Calculated properties

* Mn₃Cr₂S₈ (No. 44): r2SCAN cell volume per atom 18.9 Å3/atom
* BaReIr₅P₂ (No. 139), ISPIN = 1: r2SCAN cell volume per atom 17.3 Å3/atom
* Hg2CdO2(SO4) (P-1): PBE cell volume per atom 15.7 Å3/atom [measured: volume = 14.59 Å³/atom (diffraction)]
* Hg₂Au₄SeS₃ (No. 4): r2SCAN+rVV10 cell volume per atom 22.9 Å3/atom
* Na₃Tm₅Ag₂Te₁₀ (No. 12): HSEsol cell volume per atom 28.8 Å3/atom
* RbAs (No. 152): HSEsol cell volume per atom 35.5 Å3/atom [measured: RbAs (P212121): volume = 34.27 Å³/atom (diffraction)]
* dolomite-type MgCd(CO₃)₂ (No. 148): r2SCAN cell volume per atom 10.3 Å3/atom [measured: volume = 10.30 Å³/atom (diffraction)]
* Li8Sb2Se (I4/mmm): r2SCAN+rVV10 cell volume per atom 17.6 Å3/atom
* Li₁₁Mg₂N₅ (No. 160): r2SCAN cell volume per atom 9.2 Å3/atom
* AuTl₂ (No. 62): r2SCAN cell volume per atom 26.8 Å3/atom [measured: AuTl2 (I4/mcm): volume = 24.60 Å³/atom (diffraction)]
* AgPbI₃ (No. 148): r2SCAN+rVV10 cell volume per atom 37.1 Å3/atom
* CsMn₂AsPo (No. 63): r2SCAN+rVV10 cell volume per atom 30.1 Å3/atom
* TiOI (Pmmn): r2SCAN cell volume per atom 22.2 Å3/atom
* WIrPt (Pnma): r2SCAN cell volume per atom 14.9 Å3/atom
* TiNb₃S₆ (No. 182): r2SCAN cell volume per atom 18.2 Å3/atom
* Ta9Os5Rh2 (I4/mmm): PBE cell volume per atom 16.4 Å3/atom